BiSAt [P21/m], +1.5% uniaxial strain along [100]
functional: HSE06+D3(BJ)
calculated electronic band gap: 1.77 eV

ordered In0.8Al0.2As0.4Sb0.6 [Imm2, #44]
functional: hybrid DFT (HSE06)
conduction-band effective mass: 0.03 m_0

YNi [Pm-3m]
functional: hybrid DFT (HSE06)
electronic density of states near the Fermi level (within about 0.2 eV): 0.553 states/eV per atom
mean magnitude of the group velocity on the Fermi surface: 7.533 10⁵ m/s

AgGe [Cmcm, #63]
functional: DFT (PBEsol)
remark: doubtful
mean magnitude of the group velocity on the Fermi surface: 9.287 10⁵ m/s

ZnP2 [P63/mmc]
functional: BEEF-vdW
E_f: 0.15 eV/atom
experimental value: ZnP2 (phase not stated): formation enthalpy = -101.7 kJ/mol (298 K, relative to white phosphorus)

YScAl2N4 [P2/m, #10], (001) in-plane biaxial strain of +3.6%
functional: SCAN
calculated electronic band gap: 0.97 eV

Ti2VZn [P4/mmm, #123]
functional: HISS+SOC
calculated electronic band gap: 0.00 eV

ScRhPt2 [P4/mmm, #123]
functional: PET-MAD-S 1.6 (machine-learned potential)
E_f: -1.01 eV/atom

Zn2HfSnO6 [P2_1/c, #14]
functional: DFT (PBEsol)
directionally averaged hole effective mass (harmonic mean): 1.385 m_0
arithmetic mean of the Voigt and Reuss shear moduli: 85.24 GPa
Hill Young's modulus E_H: 222.2 GPa
ω_max(Γ) of the simulation cell: 709.8 1/cm
Poisson's ratio (Hill): 0.303
longitudinal sound velocity v_l (polycrystalline): 6.209 km s⁻¹

Hf6NiGe2 [P-62m, #189], uniaxial [0001] strain of +1%
functional: hybrid DFT (HSE06)
calculated electronic band gap: 0.00 eV

In4Ga2P5As [P3m1, #156]
functional: PET-OMat-S (machine-learned potential)
E_f: -0.25 eV/atom

MgGe4O9 [C2, #5]
functional: HISS
lowest zone-center optical phonon frequency (negative if imaginary): -106.7 1/cm

Pt2SnPdSe8 [P-1, #2]
functional: r2SCAN+D3(BJ)
average bond length from Sn to its 6 closest atoms: 2.679 Å

HfZrPtSe6 [P3m1, #156], (0001) in-plane biaxial strain of -0.5%
functional: DFT-LDA
average volume per atom: 22.1 Å3/atom

CaBiSe3 [C2/m], on the lattice of BaBiSe3
functional: DFT (PBEsol)
lowest zone-center optical phonon frequency (negative if imaginary): -37.11 1/cm

Cs2Ge2O3 [R-3m, #166]
functional: GAM
elastic stiffness constant C13: 5.97 GPa
elastic stiffness constant C33: 23.17 GPa
elastic stiffness constant C44: 8.66 GPa
Poisson's ratio (Hill): 0.209
longitudinal sound velocity v_l (polycrystalline): 3.314 km s⁻¹
v_t (polycrystal): 2.010 km s⁻¹

orpiment (arsenic trisulfide)
functional: HISS+SOC
calculated electronic band gap: 3.12 eV
experimental value: band gap = 2.5 eV (monoclinic)

VMoSi3Ge [Cm, #8], (100) in-plane biaxial strain of +4.5%
functional: PET-MAD-S 1.6 (machine-learned potential)
remark: without LO-TO splitting
highest optical phonon frequency at Γ: 399 1/cm

ordered ScZr0.5Ti0.5Au4 [I4/mmm, #139]
functional: rMS-RPBEl
remark: doubtful: it includes the strain energy of another functional's geometry
E_f: -0.77 eV/atom

CaMg5P4 [P-3m1]
functional: DFT (PBEsol)
bulk modulus B_0: 62 GPa

Mg2LaHgP3 [P63/mmc]
functional: PET-MAD-S 1.6 (machine-learned potential)
elastic stiffness constant C44: 22.17 GPa
Poisson's ratio (Hill): 0.270
longitudinal sound velocity v_l (polycrystalline): 4.655 km s⁻¹
v_t (polycrystal): 2.612 km s⁻¹
θ_D from the mean sound velocity: 299.5 K

L10 CoPt
functional: LAK
average volume per atom: 14.0 Å3/atom
experimental value: volume = 13.34 Å³/atom (diffraction)

SrCu2Sn2 [C2/m], +1% uniaxial strain along [001]
functional: DFT (r2SCAN)
remark: without LO-TO splitting
highest optical phonon frequency at Γ: 202 1/cm

barium yttrium oxide [Cmcm, #63]
functional: DFT (PBEsol)
remark: doubtful
directionally averaged hole effective mass (harmonic mean): 2.575 m_0